{"compound": "V₂PbO₆", "space_group": "C2/m", "method": "DFT-PBEsol", "formation energy [eV per atom]": -2.2, "measured": "V2PbO6 (Pnma): formation enthalpy = -1842 kJ/mol, or -2.121 eV/atom (room-temperature solution calorimetry)"}
{"compound": "Lu₂O₄", "space_group": "C2/m", "method": "DFT-r2SCAN", "formation energy [eV per atom]": -3.2}
{"compound": "GaCoTi", "space_group": "P6̄2m", "method": "DFT-r2SCAN", "formation energy [eV per atom]": -0.5}
{"compound": "SiBAsO₆", "space_group": "P2₁", "method": "r2SCAN+rVV10", "formation energy [eV per atom]": -2.2}